Computed values

Compound	Space group	System	experimental value	Theory	Volume per atom [Å³/atom]
trigonal Ga₄PAsSb₂	P3m1, trigonal	-	-	PET-MAD-S 1.6 (machine-learned potential)	25
tetragonal HfZrTi₂O₈	P-4m2, tetragonal	-	-	GGA-PBEsol	13
Cu4ClI3	Cm	at 0.5 GPa	-	GGA-PBE	26
stannite Ag₂CdSnS₄	-	-	-	PET-OMat-S+D3(BJ) (machine-learned potential)	24
TiO2	P3121	-	TiO2 (P42/mnm): volume 10.38 Å³/atom (diffraction)	GGA-PBEsol	20
tetragonal TiNbCN	P4/mmm, tetragonal	-	-	GGA-PBE	10
orthorhombic MgAl₂	Fmmm, orthorhombic	-	-	EAM (force field)	18
tetragonal CaCdF₄	P4/mmm, tetragonal	+0.8% biaxial strain in the (100) plane	-	PET-OMAD-S+D3(BJ) (machine-learned potential)	13
TiSi	Cmmm	-	-	LDA	14
trigonal Ga₃AlIn₂N₆	P31m, trigonal	-	-	PET-OMat-S+D3(BJ) (machine-learned potential)	13
orthorhombic ordered CaMg₁.₇₅Zn₀.₂₅	Amm2, orthorhombic	-1% biaxial strain in the (001) plane	-	LDA	25
tetragonal K₂NaScF₆	P4/mmm, tetragonal	-	K2NaScF6 (Fm-3m): volume 15.20 Å³/atom (diffraction)	PET-OMat-S (machine-learned potential)	16